Computed values

Within DFT (PBEsol), LaO(110) (No. 225) (9.0 Å thick) is found to have a density of states within about 0.2 eV of the Fermi level of 0.670 states/eV per atom. Within DFT (PBE), a slab cut parallel to the (010) plane of ordered Ta0.5Nb0.5 (≈14-Å-thick layer, film plane {110} in the underlying cubic frame) is found to have a density of states within about 0.2 eV of the Fermi level of 1.289 states/eV per atom. ordered Hf0.6Zr0.4N(010) (No. 71) (4.5 Å thick) was studied in DFT (PBEsol), where its density of states within about 0.2 eV of the Fermi level equals 0.420 states/eV per atom. Within WC, a (001) film of NbC (about 11 Å thick) is found to have a density of states within about 0.2 eV of the Fermi level of 0.373 states/eV per atom. Within DFT (r2SCAN), a slab cut parallel to the (100) plane of ThSb2 (thickness ~9 Å, Bi replacing the outermost Sb atoms) (remark: doubtful) is found to have a density of states within about 0.2 eV of the Fermi level of 0.647 states/eV per atom. Within DFT (PBE), RhRu(11-20) (No. 166) (8.0 Å thick) is found to have a density of states within about 0.2 eV of the Fermi level of 1.446 states/eV per atom. Within DFT (PBE), a slab cut parallel to the (001) plane of Ta (thickness ~10 Å, Ti replacing the outermost Ta atoms) is found to have a density of states within about 0.2 eV of the Fermi level of 1.387 states/eV per atom. A 2D slab of 1T-Nb2CS2 (No. 164) (N = 3 layers) was studied in DFT (LDA), where its density of states within about 0.2 eV of the Fermi level equals 0.280 states/eV per atom. Within DFT (PBE), Sn2CGe (No. 160) is found to have a density of states within about 0.2 eV of the Fermi level of 0.187 states/eV per atom and a mean Fermi velocity of 4.450 10⁵ m/s. Within DFT (LDA), V2C(10-10) (No. 164) (12.4 Å thick) is found to have a density of states within about 0.2 eV of the Fermi level of 0.805 states/eV per atom. Within DFT (LDA), a slab cut parallel to the (0001) plane of VSi2 (thickness ~10 Å, Mo replacing the outermost V atoms) (remark: doubtful) is found to have a density of states within about 0.2 eV of the Fermi level of 0.592 states/eV per atom. The (110) surface of half-Heusler NiMnSb (F-43m) (10.3 Å film) was studied in DFT (r2SCAN), where its density of states within about 0.2 eV of the Fermi level equals 0.365 states/eV per atom, its spin polarisation near the Fermi level equals 44.41 % and its largest spin moment on one atom equals 4.036 μB. Experimentally, Fe (Im-3m) has an ordered moment of 2.2 μB (for Fe, neutron scattering). bcc Fe was studied in DFT (PBEsol), where its density of states within about 0.2 eV of the Fermi level equals 0.978 states/eV per atom, its mean Fermi velocity equals 3.934 10⁵ m/s, its spin polarisation near the Fermi level equals 45.64 % and its largest spin moment on one atom equals 2.179 μB. A (001) film of Cu (about 7 Å thick) was studied in PBE+D3(BJ), where its density of states within about 0.2 eV of the Fermi level equals 0.349 states/eV per atom. GaTiSb(100) (No. 43) (6.6 Å thick) was studied in rev-vdW-DF2, where its density of states within about 0.2 eV of the Fermi level equals 0.873 states/eV per atom. A sheet of 2H-VS2 (P63/mmc) (3 layers) was studied in PBE+D3(BJ), where its density of states within about 0.2 eV of the Fermi level equals 0.365 states/eV per atom, its spin polarisation near the Fermi level equals -27.19 % and its largest spin moment on one atom equals 0.790 μB. Cu3Au-type ZnPt3 was studied in PW91, where its density of states within about 0.2 eV of the Fermi level equals 0.901 states/eV per atom. Within DFT (PBEsol), the (001) surface of rock-salt InN (Fm-3m) (9.3 Å film) (remark: doubtful) is found to have a density of states within about 0.2 eV of the Fermi level of 0.069 states/eV per atom. The (010) surface of Ga (Cmce) (7.7 Å film) was studied in PBE+D3(BJ) (remark: doubtful), where its density of states within about 0.2 eV of the Fermi level equals 0.439 states/eV per atom. VTiGeSi3 (No. 5) was studied in DFT (PBE), where its density of states within about 0.2 eV of the Fermi level equals 0.337 states/eV per atom. Within DFT (PBE), a slab cut parallel to the (010) plane of Ta2O5 (thickness ~13 Å, S replacing the outermost O atoms) is found to have a density of states within about 0.2 eV of the Fermi level of 0.303 states/eV per atom. CsCl-type AuMg(110) (11.5 Å thick) was studied in DFT (LDA), where its density of states within about 0.2 eV of the Fermi level equals 0.337 states/eV per atom. Within DFT (PBEsol), a slab cut parallel to the (100) plane of Pd2CaAs2 (thickness ≈ 9 Å, indices referred to the ordered cell, P substituted for the outermost As) (remark: doubtful) is found to have a density of states within about 0.2 eV of the Fermi level of 0.476 states/eV per atom. Hf3C2N (No. 139) was studied in LDA (VWN), where its density of states within about 0.2 eV of the Fermi level equals 0.202 states/eV per atom. Within DFT (PBEsol), a (010) film of FeNiB2 (about 7 Å thick (on the ordered crystal's own axes), with Co for the outermost Fe) is found to have a density of states within about 0.2 eV of the Fermi level of 0.549 states/eV per atom, a spin polarisation near the Fermi level of -10.91 % and a largest spin moment on one atom of 0.786 μB. TiN was studied in DFT (PBEsol), where its density of states within about 0.2 eV of the Fermi level equals 0.417 states/eV per atom and its mean Fermi velocity equals 7.153 10⁵ m/s. CoFe2Mn(110) (No. 99) (7.9 Å thick) was studied in DFT (r2SCAN), where its density of states within about 0.2 eV of the Fermi level equals 0.852 states/eV per atom, its spin polarisation near the Fermi level equals -42.30 % and its largest spin moment on one atom equals 3.536 μB. The (11-20) surface of hcp Al (P63/mmc) (11.4 Å film) was studied in DFT (PBE), where its density of states within about 0.2 eV of the Fermi level equals 0.448 states/eV per atom. CuNiCo(11-20) (No. 156) (4.9 Å thick) was studied in DFT (PBEsol), where its density of states within about 0.2 eV of the Fermi level equals 1.171 states/eV per atom, its spin polarisation near the Fermi level equals -69.13 % and its largest spin moment on one atom equals 1.847 μB. Within DFT (r2SCAN), Ru2NbTi(110) (No. 123) (4.3 Å thick) (remark: doubtful) is found to have a density of states within about 0.2 eV of the Fermi level of 0.744 states/eV per atom. anti-rutile Ti2N(100) (7.4 Å thick) was studied in DFT (PBEsol), where its density of states within about 0.2 eV of the Fermi level equals 1.183 states/eV per atom. The (100) surface of NbMo (Cmmm) (12.9 Å film) was studied in DFT (LDA) (remark: doubtful), where its density of states within about 0.2 eV of the Fermi level equals 0.984 states/eV per atom.